Measurements on TmPt3 (Pm-3m) find a volume of 16.48 Å³/atom (diffraction). GGA-PBE gives AuCu3-type TmPt$_3$ a volume of 17.1 Å³ per atom. Experimentally, LaH2 (Fm-3m) has a volume of 15.09 Å³/atom (diffraction). PET-OMat (a learned potential that was trained on PBE), at its own relaxed structure and not DFT's gives cubic lanthanum dihydride a volume of 15.1 Å³ per atom. HSE06 predicts that cubic YbB$_6$ (ytterbium hexaboride) (Pm-3m) has a volume of 10.1 Å³ per atom. Experiment gives UAs2 (P4/nmm) a volume of 21.15 Å³/atom (diffraction). revPBE+D3 predicts that tetragonal UAs$_2$ (uranium diarsenide) (P4/nmm) has a volume of 19.9 Å³ per atom. As measured, ThN (Fm-3m) has a volume of 17.01 Å³/atom (diffraction). rVV10 gives rocksalt thorium mononitride (Fm-3m) a volume of 17.8 Å³ per atom. Experimentally, Cr7C3 (Pnma) has a volume of 9.63 Å³/atom (diffraction). HSEsol gives orthorhombic heptachromium tricarbide a volume of 10.5 Å³ per atom. In the lab, Ag2SO4 (Fddd) shows a volume of 13.40 Å³/atom (diffraction). revPBE predicts that thenardite-type silver sulfate has a volume of 17.4 Å³ per atom. In experiments on CsCdAuS2 (Cmme), the volume is 27.93 Å³/atom (diffraction). vdW-DF2 predicts that orthorhombic CsCdAuS$_2$ (Cmme) has a volume of 31.8 Å³ per atom. Measurements on CdP4 (P21/c) find a volume of 20.67 Å³/atom (diffraction). HSE06+D3 gives monoclinic CdP$_4$ (cadmium tetraphosphide) (P2$_1$/c) a volume of 19.7 Å³ per atom. r2SCANh predicts that hexagonal Eu$_9$MgB$_{20}$O$_{41}$S$_2$ (P6$_3$/m) has a volume of 10.1 Å³ per atom. When SrMoO4 (I41/a) is measured, the volume is 14.64 Å³/atom (298 K, diffraction). vdW-DF2 predicts that scheelite-type SrMoO4 (I41/a) has a volume of 15.7 Å³ per atom. As measured, TlTaS3 (Pnma) has a volume of 22.97 Å³/atom (diffraction). OFR2 predicts that orthorhombic TlTaS$_3$ (Pnma) has a volume of 22.9 Å³ per atom. In experiments on SnO (P4/nmm), the volume is 18.13 Å³/atom (296 K, diffraction). GGA-PBEsol predicts that romarchite (tin monoxide) has a volume of 17.2 Å³ per atom. Measurements on CsSbS2 (P21/c) find a volume of 32.64 Å³/atom (diffraction). PBE+D3 predicts that CsSbS2 (P21/c) has a volume of 32.1 Å³ per atom. As measured, Fe3Pt (Pm-3m) has a volume of 14.49 Å³/atom (diffraction). PET-OMat (a learned potential that was trained on PBE), at its own relaxed structure and not DFT's predicts that L12 Fe3Pt (Pm-3m) has a volume of 13.1 Å³ per atom. Experimentally, PdTe2 (P-3m1) has a volume of 23.90 Å³/atom (113 K, diffraction). GGA-PBEsol gives 1T-palladium ditelluride a volume of 23.9 Å³ per atom. HSE06 gives tetragonal Ta$_5$Ge$_3$ (I4/mcm) a volume of 16.4 Å³ per atom. In the lab, ReB2 (P63/mmc) shows a volume of 9.08 Å³/atom (diffraction). vdW-DF2 gives hexagonal rhenium diboride (P6$_3$/mmc) a volume of 9.6 Å³ per atom. Experiment gives HfZn2 (Fd-3m) a volume of 16.34 Å³/atom (diffraction). PBE+D3 gives C15 HfZn$_2$ a volume of 15.9 Å³ per atom. As measured, Bi6Cu3S10I (Pnma) has a volume of 23.98 Å³/atom (296 K, diffraction). rev-vdW-DF2 predicts that orthorhombic Bi$_6$Cu$_3$S$_{10}$I (Pnma) has a volume of 23.9 Å³ per atom. Experiment gives OsS2 (Pa-3) a volume of 14.79 Å³/atom (diffraction). OFR2 gives pyrite-type osmium disulfide (Pa-3) a volume of 14.9 Å³ per atom. HSE06+D3 gives tetragonal LuAg$_2$ (I4/mmm) a volume of 19.3 Å³ per atom. Experiment gives YAl3(BO3)4 (R32) a volume of 9.03 Å³/atom (diffraction). HSE06+D3 gives YAB (YAB) (R32) a volume of 8.8 Å³ per atom. r2SCAN+D3 predicts that orthorhombic LuNiSi$_3$ (Cmmm) has a volume of 15.4 Å³ per atom.